Calculated properties

Q: What does r2SCAN give for Cu5InO4 in P2/c?
A: The atomic volume is 12.7 Å3/atom.

Q: What does r2SCAN give for Cr<sub>2</sub>BC in No. 63?
A: The atomic volume is 8.6 Å3/atom.

Q: What does HSE06 give for Ba<sub>3</sub>(AsO<sub>4</sub>)<sub>2</sub> in No. 166?
A: The atomic volume is 15.9 Å3/atom.
Experimentally, it has a volume of 15.63 Å³/atom (diffraction).

Q: What does r2SCAN+rVV10 give for YAlAs<sub>2</sub> in No. 31?
A: The atomic volume is 23.7 Å3/atom.

Q: What does r2SCAN give for W<sub>3</sub>In in No. 129?
A: The atomic volume is 18.4 Å3/atom.

Q: What does r2SCAN give for Zn3In2N4 in R-3m?
A: The atomic volume is 14.2 Å3/atom.

Task: estimate the r2SCAN result for Ag<sub>3</sub>VO<sub>4</sub> in No. 18.
Answer: atomic volume 14.1 Å3/atom
Measurements on Ag3VO4 (C2/c) find a volume of 14.58 Å³/atom (100 K, diffraction).

Q: What does HSE06 give for BiOsO<sub>4</sub> in No. 14?
A: The atomic volume is 13.1 Å3/atom.

Task: estimate the r2SCAN result for Zn<sub>4</sub>CO in No. 4.
Answer: atomic volume 14.0 Å3/atom

Task: estimate the r2SCAN result for CaZnSnN<sub>2</sub> in No. 166.
Answer: atomic volume 15.6 Å3/atom

Q: What does r2SCAN give for NaZnBi<sub>6</sub> in No. 148?
A: The atomic volume is 34.7 Å3/atom.

Task: estimate the r2SCAN result for Zr<sub>3</sub>BN<sub>5</sub> in No. 14.
Answer: atomic volume 12.3 Å3/atom